First-principles data

Compound; Symmetry; System; measured; Method; Result
Ni3O2(PO4); P-3m1; -; -; PBE; magnetic moment 0.0 μ_B/atom
Ba2Fe2O5; I4/mmm; -; -; r2SCAN+rVV10; mean atomic volume 14 Å^3/atom
NiReF6; Pn-3; -; -; r2SCAN+U; "volumetric mass density 5.53 g/cm^3; ΔE vs. competing phases 14 meV per atom"
SrPt2Al2; P4/nmm; -; -; r2SCAN; formation energy from the elements -1.1 eV/atom
Sc3UN4; I4/mmm; -; -; r2SCAN; formation energy from the elements -2.0 eV/atom
SrRh6As4; P-6m2; -; -; PBE; formation energy from the elements -0.6 eV/atom
tetragonal inverse Heusler Mn2RhSn; -; -; saturation moment per atom = 0.4925 μB (inverse tetragonal Heusler, 1.8 K, SQUID magnetometry); r2SCAN+rVV10; magnetic moment 0.0 μ_B/atom
CdTe; -; -; formation enthalpy = -24.33 kcal/mol (ZnS type, 298 K); r2SCAN+D4; formation energy from the elements -0.5 eV/atom
BaRh2P4; I4/mmm; -; -; r2SCAN; magnetic moment 0.0 μ_B/atom
BaMnFeAs2; I-4m2; -; -; PBEsol; "site magnetic moment (max.) 2.64 Bohr magnetons; magnetization 0.14 T; magnitude of the spin polarization at the Fermi level 40 %"
RbAlMo2O8; P-3m1; -; -; PBEsol; mean atomic volume 17 Å^3/atom
ZrCoZnGa4; P4/mmm; no spin; -; r2SCAN; "volumetric mass density 7.50 g/cm^3; atomization energy per atom 3.76 eV/atom; density of states at the Fermi level 0.27 per eV per atom"
Li2WO4-IV; C2/c; -; Li2WO4 (R-3): formation enthalpy = -1603 kJ/mol; PBE; formation energy from the elements -2.2 eV/atom
Cs4Sn9; I4mm; nonmagnetic calculation; -; PBE; "volumetric mass density 4.32 g/cm^3; atomization energy per atom 2.68 eV/atom"
Y2C3; I-43d; -; -; PBE; mean atomic volume 14 Å^3/atom
Co3V2O9; P-1; -; -; r2SCAN; calculated direct band gap 0.55 eV
MnMo2O4; R-3m; -; -; r2SCAN+U; mean atomic volume 13 Å^3/atom
Pt2PdSi; Pnma; -; -; PBE; magnetic moment 0.0 μ_B/atom
CaMgSi; Pnma; -; -; r2SCAN+rVV10; "volumetric mass density 2.26 g/cm^3; ΔE vs. competing phases -89 meV per atom; atomization energy per atom 3.46 eV/atom"
NaTaN2; R-3m; -; -; HSE06; calculated energy gap 2.2 eV
ZnVF6; P-1; -; -; r2SCAN+U; calculated energy gap 1.4 eV
SrGeB2O6; P4cc; no spin; -; r2SCAN; mean atomic volume 11 Å^3/atom
Mn2Hf2Ta2O11; C2/m; -; -; PBE; formation energy from the elements -2.7 eV/atom
YOsB2; Pnma; -; -; r2SCAN; "volumetric mass density 10.03 g/cm^3; ΔE vs. competing phases -5 meV per atom; atomization energy per atom 6.78 eV/atom; density of states at the Fermi level 0.36 per eV per atom"
TaIrB4; Pmma; -; -; r2SCAN; "volumetric mass density 12.01 g/cm^3; atomization energy per atom 7.00 eV/atom; density of states at the Fermi level 0.29 per eV per atom"
K2SnF6; Fm-3m; -; -; PBE; mean atomic volume 18 Å^3/atom
TlMoF8; I-4m2; -; -; r2SCAN+U; volumetric mass density 6.10 g/cm^3
CrRuAs; Pnma; -; -; r2SCAN; magnetic moment 0.0 μ_B/atom
K2Ag3Mn3Te6; Imm2; -; -; r2SCAN+rVV10; formation energy from the elements -0.6 eV/atom
Cs2Pd3Se4; R-3m; -; -; r2SCAN; mean atomic volume 31 Å^3/atom
ReMnGe3; Pnc2; -; -; r2SCAN; magnetic moment 0.4 μ_B/atom
MgVO2; R-3m; -; -; r2SCAN+rVV10; mean atomic volume 9 Å^3/atom